Simulation summary

Within PET-OMat-S (machine-learned potential), B2FeNi3 (Fmm2) (-0.75% biaxial strain in the (100) plane) is found to have a strain energy of 1.225 meV per atom and an average of the two in-plane principal stresses (tension taken as positive) of -3.042 GPa.
Within PBE+D3(BJ), elemental sulfur (S) (P3121) (+2.25% biaxial strain in the (0001) plane) is found to have a strain energy of 0.929 meV per atom and an average of the two in-plane principal stresses (tension taken as positive) of 0.345 GPa.
Within DFT (PBE), ordered In0.5Ga0.5N (P-4m2) (-1% biaxial strain in the (001) plane) is found to have an out-of-plane strain normal to (001) of 1.115 %.
Within DFT (PBE), NbO4Ru (I-4m2) (remark: doubtful) is found to have a magnetic moment per atom of 0.06 μB per atom.
Within r2SCAN meta-GGA, CMoSiTa (R3m) (+1.6% biaxial strain in the (0001) plane) is found to have a lattice constant a of 3.156 angstrom, a unit cell dimension c of 19.06 angstrom, a mass density of 9.609 g/cm3, a ⟨dNN⟩ of 2.279 angstrom, a shortest Mo nearest-neighbour distance of 2.127 angstrom and a largest Mo–ligand distance in the first coordination shell of 2.127 angstrom.
Within PET-OMat-S (machine-learned potential), Ba10N5ClBr4 (R-3m) is found to have a formation energy from the elements of -1.30 eV atom⁻¹.
As measured, ScN (rock-salt, Fm-3m) has a smallest direct gap of 2.1 eV. Within PBE0, zinc-blende ScN (F-43m) is found to have a calculated smallest direct gap of 4.398 eV.
Within DFT (PBE), NbSi3C2Ge2 (Cmm2) is found to have an average volume per atom of 15.8 Å3/atom.
Au2GaAlO4 (P-3m1) was studied in DFT (PBE), where its average volume per atom equals 12.0 Å3/atom.
MgCdCu2O4 (P4mm) was studied in DFT-LDA, where its D(E) averaged from about 0.2 eV below to about 0.2 eV above EF equals 0.282 states/eV per atom.
Within PBE0@PBE, InGaPAs (P3m1) (-0.5% biaxial strain in the (11-20) plane) is found to have a calculated smallest direct gap of 1.750 eV.
hexagonal disilver oxide (P-3m1) (-1% uniaxial strain along [11-20]) was studied in r2SCAN meta-GGA, where its total density of states (TDOS) at EF equals 0.629 states/eV per atom, its average vF equals 3.732 10⁵ m/s, its strain energy equals 0.220 meV per atom and its σ (uniaxial, tension positive) equals -0.495 GPa.
Within DFT-LDA, ordered ZnSn0.5Si0.5O3 (R3) (+1% biaxial strain in the (11-20) plane) is found to have a mh* (harmonic average over directions) of 2.460 m₀, a strain energy of 2.171 meV per atom and an average of the two in-plane principal stresses (tension taken as positive) of 3.546 GPa.
Experimentally, MoS1.5Se0.5 (alloy, P63/mmc) has an optical gap of 1.79 eV (1 layer, photoluminescence). ordered MoS1.5Se0.5 (P3m1) (+2.4% uniaxial strain along [1-100]) was studied in DFT-LDA, where its calculated energy band gap equals 0.59 eV.
C6HfSi5 (P3m1) was studied in DFT (PBEsol), where its calculated energy band gap equals 1.01 eV.
Al2BIn3P6 (Cm) was studied in SevenNet-0 (machine-learned potential), where its Debye temperature (elastic) equals 316.2 K.